zinc-blende AlP (F-43m) by r2SCAN -> band gap at 300 K in r2SCAN 1.77 eV [expt.: band gap = 2.41 eV (zincblende, 298 K, indirect)]
calcite-type AlBO3 (R-3c) by r2SCAN -> band gap at 300 K in r2SCAN 6.02 eV
trechmannite AgAsS2 by r2SCAN -> band gap at 300 K in r2SCAN 1.44 eV [expt.: AgAsS2 (phase not stated): band gap = 2.08 eV (295 K, indirect, polarization perpendicular to crystal axis, indirect absorption edge)]
HgP2 (Pna21) by r2SCAN -> band gap at 300 K in r2SCAN 1.20 eV
cubic ordered Ga0.25Al0.75As (P-43m) by r2SCAN -> band gap at 300 K in r2SCAN 1.37 eV [expt.: Ga0.25Al0.75As (alloy, F-43m): band gap = 2.0 eV (300 K, indirect, Schottky barrier photoresponse)]
orthorhombic ordered Sn0.25Ge0.75O2 (Immm) by r2SCAN -> band gap at 300 K in r2SCAN 1.58 eV
rhombohedral ordered Ga1.5Al0.5O3 (R-3) by r2SCAN -> band gap at 300 K in r2SCAN 3.47 eV [expt.: Ga1.5Al0.5O3 (alloy, monoclinic beta, C2/m): band gap = 5.15 eV (film, XPS energy loss onset)]
tetragonal BaMoO4 by r2SCAN -> band gap at 300 K in r2SCAN 3.54 eV [expt.: optical gap = 4.43 eV (at an unstated temperature, by optical absorption, on a single crystal)]